{"compound": "HgTe", "space_group": "F-43m", "system": "+1% uniaxial strain along [111]", "method": "Stillinger-Weber (force field)", "remark": "without LO-TO splitting", "top zone-centre optical mode [cm^-1]": 171, "experiment": "HgTe (zinc blende, F-43m): highest zone-centre phonon = 116 cm⁻¹ (film, 1.5 K, resonant Raman scattering)"}
{"compound": "HfSi2", "space_group": "P6422", "system": "on the lattice of TaSi2", "method": "HSE06", "calculated E_gap [eV]": 0.00, "experiment": "unstrained HfSi2 (Cmcm): band gap = 0 eV (metallic, no gap)"}
{"compound": "β-tungsten diphosphide", "system": "+2% equibiaxial strain in (001)", "method": "MS-B86bl", "mean density of states in a window of roughly ±0.2 eV centred on E_F [states/eV per atom]": 0.201, "strain energy [meV per atom]": 14.73, "mean in-plane stress (negative in compression) [GPa]": 7.885}
{"compound": "Hf4RhAu", "space_group": "P4/mmm", "method": "LDA", "mean density of states in a window of roughly ±0.4 eV centred on E_F [states/eV per atom]": 0.595}
{"compound": "MgHg₂ZnS₄", "space_group": "P3m1", "method": "PET-OMAD-S (machine-learned potential)", "atomic volume [Å³ per atom]": 23.0}
{"compound": "Al2ScSn", "space_group": "P4/mmm", "system": "on the lattice of Mg2ScSn", "method": "GGA-PBEsol", "ρλ figure of merit for c-axis transport [10⁻¹⁶ Ω m²]": 9.133}
{"compound": "Ti₃HfCN₃", "space_group": "P4/mmm", "method": "mBEEF", "mean density of states in a window of roughly ±0.2 eV centred on E_F [states/eV per atom]": 0.373}
{"compound": "Ga₅P₃Sb₂", "space_group": "I4̄m2", "system": "in the In₅P₃Sb₂ lattice", "method": "HSE06", "calculated E_gap [eV]": 0.00}
{"compound": "Cr2B", "space_group": "I4/mcm", "method": "optB88-vdW", "calculated E_gap [eV]": 0.00, "experiment": "band gap = 0 eV (tetragonal, metallic, no gap)"}
{"compound": "Cu₂Ga₂STe₃", "space_group": "C2", "system": "+1% equibiaxial strain in (001)", "method": "r²SCAN", "calculated direct gap E_g,dir [eV]": 0.683}
{"compound": "La₄Au₂O", "space_group": "I4/mmm", "method": "MACE-MPA-0 (machine-learned potential)", "remark": "without LO-TO splitting", "top zone-centre optical mode [cm^-1]": 234}
{"compound": "CaBiO3", "space_group": "R3", "system": "at 5 GPa", "method": "r2SCAN+D3(BJ)-ATM", "static dielectric constant": 16.6}
{"compound": "Hf2Se3Te", "space_group": "P3m1", "method": "rVV10", "bulk modulus K [GPa]": 33}
{"compound": "MgCdZn₂O₄", "space_group": "Pmm2", "method": "PET-OMAD-S+D3(BJ) (machine-learned potential)", "wavenumber of the lowest-lying optical phonon at the Brillouin zone centre (negative if imaginary) [cm^-1]": 68.16, "κ_l,avg (300 K) [W/m·K]": 12.97, "mean phonon thermal conductivity κ_ph at 300 K, excluding phonon-isotope scattering [W/m·K]": 13.59}
{"compound": "ZrZn", "space_group": "Pnma", "method": "r²SCAN", "calculated E_gap [eV]": 0.00}
{"compound": "InGaSeTe", "space_group": "P3m1", "system": "-1.5% biaxial strain in the (0001) plane, other dimensions held", "method": "LDA", "remark": "doubtful: the gap is so narrow that the bands may be crossed or inverted", "calculated E_gap [eV]": 0.14}
{"compound": "Ti₂Rh", "space_group": "I4/mmm", "system": "+0.5% equibiaxial strain in (100)", "method": "SCAN+rVV10", "mean density of states in a window of roughly ±0.2 eV centred on E_F [states/eV per atom]": 0.423, "mean Fermi speed [10⁵ m/s]": 4.320, "strain energy [meV per atom]": 0.965, "mean in-plane stress (negative in compression) [GPa]": 1.753}
{"compound": "PdNi₂Al", "space_group": "P4/mmm", "system": "uniaxial strain ε = -1% along [001]", "method": "HSE06", "remark": "without LO-TO splitting", "top zone-centre optical mode [cm^-1]": 291}
{"compound": "CsKMg2SbAs", "space_group": "Imm2", "method": "r²SCAN", "reciprocal of the direction-averaged inverse hole effective mass [m₀]": 0.592, "Γ-point frequency of the computational cell's topmost phonon branch [cm^-1]": 298.4, "energy relative to the composition-weighted average of CsKMg₂Sb₂ and CsKMg₂As₂ in their P4mm forms [meV per atom]": 9.356}
{"compound": "NiGa₂O₄ (nickel gallate)", "space_group": "P3̄m1", "method": "LDA", "magnetic moment [μB/atom]": 0.27}
{"compound": "cubic perovskite BaMoO3", "space_group": "Pm-3m", "system": "+1% uniaxial strain along [001]", "method": "HSE06", "wavenumber of the lowest-lying optical phonon at the Brillouin zone centre (negative if imaginary) [cm^-1]": 142.1}
{"compound": "W₅S₆Se₄", "space_group": "Cm", "method": "rVV10", "E_f [eV atom⁻¹]": -0.72}
{"compound": "Ta2WGe6", "space_group": "C222", "method": "LDA", "E_f [eV atom⁻¹]": -0.21}
{"compound": "Ta₂W₄Ru", "space_group": "R3̄m", "method": "PET-OMat-S (machine-learned potential)", "atomic volume [Å³ per atom]": 16.4}
{"compound": "Ni₃AgAu₂In₆", "space_group": "R3̄", "method": "WC", "mean density of states in a window of roughly ±0.4 eV centred on E_F [states/eV per atom]": 0.467}
{"compound": "CsRbSn₂Br₆", "space_group": "R32", "method": "WC", "remark": "doubtful: it includes the strain energy of another functional's geometry", "E_f [eV atom⁻¹]": -1.32}
{"compound": "Ba₂SSe", "space_group": "R3̄m", "system": "uniaxial strain ε = -1.6% along [0001]", "method": "HSE06", "atomic volume [Å³ per atom]": 34.4}
{"compound": "SrMgAg₅", "space_group": "I4̄m2", "system": "uniaxial strain ε = +0.75% along [001]", "method": "r²SCAN", "mean transverse normal strain [%]": -0.200}
{"compound": "chalcopyrite zinc tin arsenide", "space_group": "I4̄2d", "method": "GW (G₀W₀@HSE06)", "calculated E_gap [eV]": 0.77, "experiment": "band gap = 0.73 eV (chalcopyrite, 300 K)"}
{"compound": "ZnTiF₆ (zinc hexafluorotitanate)", "space_group": "C2/m", "method": "r²SCAN", "static dielectric constant": 8.2}
{"compound": "V2Ru5Ir", "space_group": "Amm2", "method": "HSE06", "calculated E_gap [eV]": 0.00}
{"compound": "InGa₃NAs₃", "space_group": "Pm", "system": "(010) plane strained biaxially by +3%, remaining dimensions unchanged", "method": "SevenNet-0 (machine-learned potential)", "remark": "without LO-TO splitting", "top zone-centre optical mode [cm^-1]": 396}